DFT results

CsMnBr3 (Pm-3m), on the lattice of CsMnCl3 by PBEsol -> net magnetic moment μ 0.00 μ_B/atom
zincblende mercuric sulfide, (001) in-plane biaxial strain of +1.5% by HSE06 -> computed Eg 0.33 eV [measured: HgS (F-43m): optical gap = 0.54 eV (film, absorption edge from transmission and reflection)]
orthorhombic RhSbS (Pmn2₁), +0.75% uniaxial deformation along [100] by PBEsol -> atomic volume 18.8 A^3/atom
monoclinic Ag₂InNiF₈ (P2/m) by r2SCAN+rVV10 -> DOS within ~0.4 eV of EF 0.392 states/eV per atom, spin polarization near EF 47.82 %, largest local spin magnetic moment μ_spin 1.462 Bohr magnetons
FrK2NbO4 (I-42m), +1.5% shear strain between [110] and [001] by r²SCAN -> computed Eg 4.25 eV
quaternary Heusler CrFeCoGe (F-43m), -1.6% biaxial strain in the (001) plane by SCAN+rVV10 (remark: doubtful: the cells may be in different spin or electronic states, so their differences needn't come from the stated change) -> DOS within ~0.2 eV of EF 0.430 states/eV per atom, ⟨vF⟩ 1.955 10⁵ m/s, spin polarization near EF 99.78 %, largest local spin magnetic moment μ_spin 2.309 Bohr magnetons
tetragonal Tl₂FeSnTe₄ (I4̄2m) by SOGGA (remark: doubtful: it includes the strain energy of another functional's geometry) -> enthalpy of formation -0.04 eV atom⁻¹
monoclinic Sb₇O₅F₁₁ (C2) by GW (G₀W₀@HSE06) -> computed Eg 5.82 eV
monoclinic arsenic(II) sulfide (C2/c), external pressure of 1.5 GPa by GW (G₀W₀@r2SCAN) -> computed smallest valence-to-conduction band gap at the same k-point 2.118 eV
tetragonal YNbSe₄ (I4₁/a) by PBEsol -> electron effective mass m* 1.05 m_e
Zn7STe6 (R-3m) by PBEsol -> atomic volume 21.7 A^3/atom
hexagonal CeAuGe (P6₃mc), (112̄0) in-plane biaxial strain of -2.4% by r²SCAN -> spin polarization near EF 96.75 %, largest local spin magnetic moment μ_spin 0.746 Bohr magnetons [measured: unstrained CeAuGe (P63mc): ordered moment = 1.05 μB (for Ce, 1.5 K, neutron powder diffraction)]
VSe (Cmcm), +3% uniaxial strain along [010] by WC -> computed Eg 0.28 eV
CuNbO3 (P21/c), +0.8% biaxial strain in the (100) plane by PBEsol -> atomic volume 10.9 A^3/atom [measured: unstrained CuNbO3 (C2/m): volume = 13.54 Å³/atom (diffraction)]
monoclinic ordered BeSiP₀.₅As₁.₅ (C2) by HSE06 -> energy at which optical absorption first reaches 10 per micrometre 3.604 eV, R at 589 nm 26.99 %, 589 nm refractive index 3.162, extinction coefficient at 589 nm 0.001, 193 nm refractive index 2.235, extinction coefficient at 193 nm 2.994
Ir6Ge2Si (P-62m) by PET-OMat-S (machine-learned potential) (remark: without LO-TO splitting) -> top zone-centre optical mode 321 cm-1